Calculated properties

vdW-DF-cx gives hexagonal ReB2 in P63/mmc a volume per atom of 9.1 A^3/atom. Experiment gives it a volume of 9.08 Å³/atom (diffraction).
optB88-vdW predicts that post-perovskite CaPtO$_3$ has a volume per atom of 11.6 A^3/atom. When CaPtO3 (Cmcm) is measured, the volume is 11.40 Å³/atom (diffraction).
LAK gives pyrite-type SiAs$_2$ in Pa$\bar{3}$, no. 205 a volume per atom of 19.0 A^3/atom. In the lab, it shows a volume of 18.21 Å³/atom (diffraction).
GGA-PBE gives calcite-type GaBO3 in R-3c a volume per atom of 8.9 A^3/atom. Experimentally, it has a volume of 8.53 Å³/atom (100 K, diffraction).
revPBE+D3 predicts that CsSbS$_2$ in P2$_1$/c, no. 14 has a volume per atom of 32.2 A^3/atom. As measured, it has a volume of 32.64 Å³/atom (diffraction).
revPBE+D3 predicts that MgCr2O4 in Fd-3m has a volume per atom of 10.4 A^3/atom. In the lab, MgCr2O4 (Fd-3m) shows a volume of 10.33 Å³/atom (diffraction).
LAK predicts that orthorhombic SrPbO3 in Pnma has a volume per atom of 15.2 A^3/atom. When it is measured, the volume is 14.54 Å³/atom (diffraction).
B3LYP predicts that monoclinic Li$_2$CO$_3$ has a volume per atom of 9.9 A^3/atom. In experiments on Li2CO3 (C2/c), the volume is 9.74 Å³/atom (diffraction).